CsPO₂ [#152] | GGA-PBEsol (remark: without LO-TO splitting) | highest-frequency Γ mode without LO–TO splitting: 1093 1/cm
Fe₁₄MnCo [#139] | MACE-MPA-0 (machine-learned potential) (remark: without LO-TO splitting) | highest-frequency Γ mode without LO–TO splitting: 254 1/cm
SiO₂ [#141], +0.5% uniaxial strain along [100] | GGA-PBEsol (remark: without LO-TO splitting) | highest-frequency Γ mode without LO–TO splitting: 1233 1/cm [lab value: unstrained SiO2 (rutile (stishovite), P42/mnm): highest zone-centre phonon = 967 cm⁻¹ (Raman scattering)]
MoCr₄Al [#216] | PET-OMat-S (machine-learned potential) (remark: without LO-TO splitting) | highest-frequency Γ mode without LO–TO splitting: 402 1/cm